* trigonal GeSb4Te7, +6.75% [11-20]/[1-100] shear strain: DFT-HSE06 calculated lowest direct bandgap 0.213 eV
* YBaBS4 (C2/m, no. 12): DFT-HSE06 calculated lowest direct bandgap 2.548 eV
* VS2H (R3m, no. 160): HSE06+D3(BJ) calculated lowest direct bandgap 2.774 eV, directionally averaged hole effective mass (harmonic mean) 2.174 m₀
* SrBa4Te5 (R-3m, no. 166): DFT-PBEsol calculated lowest direct bandgap 1.873 eV
* cubic TiS2 (Fd-3m, no. 227), -1.6% [001] uniaxial strain: GFN1-xTB (tight binding) calculated lowest direct bandgap 0.255 eV
* C6H6INO (P21, no. 4): r2SCAN+D3(BJ) calculated lowest direct bandgap 3.777 eV
* Cs2GeCl5Br (I4mm, no. 107), +3% [001] uniaxial strain: DFT-PBEsol calculated lowest direct bandgap 1.748 eV
* Na2RbAsF6 (Fm-3m): GW (G0W0@PBEsol) calculated lowest direct bandgap 5.439 eV, median of the optical transition energies 11.63 eV
* HgPb3Te4 (P1, no. 1): MS-PBEl calculated lowest direct bandgap 0.812 eV
* ZrBaN2 (P4/nmm, no. 129), -1.5% [001] uniaxial strain: DFT-HSE06 calculated lowest direct bandgap 2.081 eV, directionally averaged hole effective mass (harmonic mean) 0.533 m₀, elastic strain energy 1.429 meV atom⁻¹, uniaxial stress (tension positive) -1.597 GPa [experimental value: unstrained ZrBaN2 (P4/nmm): smallest direct gap 1.99 eV (298 K, diffuse reflectance)]
* CaY2O4 (Fd-3m), on the lattice of CaLa2O4: DFT-HSE06 calculated lowest direct bandgap 5.077 eV
* BaHSeI (P63mc, no. 186): DFT-HSE06 calculated lowest direct bandgap 4.500 eV, directionally averaged hole effective mass (harmonic mean) 1.760 m₀
* H6InGaN2F6 (Cm, no. 8), biaxially strained by +1% in the (001) plane: HSE06@PBE calculated lowest direct bandgap 6.766 eV
* PtZrS4 (P2/m, no. 10), +0.5% [001] uniaxial strain: TPSSh calculated lowest direct bandgap 1.643 eV
* LiAgNaTaTe4 (P222), on the lattice of LiAgCuTaTe4: DFT-PBEsol calculated lowest direct bandgap 0.787 eV
* P4Se2S3 (C2/c): HSEsol calculated lowest direct bandgap 1.520 eV, median of the optical transition energies 5.078 eV
* ScBaGeF (P4/nmm, no. 129), in the unit cell of BaScSiF: GLLB-SC calculated lowest direct bandgap 1.569 eV
* HfO2 (Pmn21, no. 31), +1.12% [100]/[010] shear strain: DFT-HSE06 calculated lowest direct bandgap 5.824 eV, elastic strain energy 0.402 meV atom⁻¹, shearing stress (τ) 1.031 GPa [experimental value: unstrained HfO2 (monoclinic, P21/c): smallest direct gap 5.61 eV (powder, 300 K, diffuse reflectance)]
* InGa6As5P2 (Imm2): HLE17 calculated lowest direct bandgap 0.646 eV
* B2S2O9 (C2, no. 5): r2SCAN+rVV10 calculated lowest direct bandgap 8.107 eV
* Bi2Sr3S6 (R-3m, no. 166): HSE06+D3 calculated lowest direct bandgap 1.977 eV
* C5H7F2N5 (Pnma): DFT (LDA) calculated lowest direct bandgap 3.358 eV
* GaCuS2 (I-42d, no. 122), in the unit cell of CuGaSe2: DFT-PBEsol (remark: doubtful: the gap is so narrow that the bands may be crossed or inverted) calculated lowest direct bandgap 0.046 eV [experimental value: unstrained GaCuS2 (chalcopyrite, I-42d): band gap 2.43 eV (300 K)]
* MoWAs2Br2 (P3m1, no. 156), biaxially strained by +2% in the (0001) plane: HSE06+D3(BJ) calculated lowest direct bandgap 1.442 eV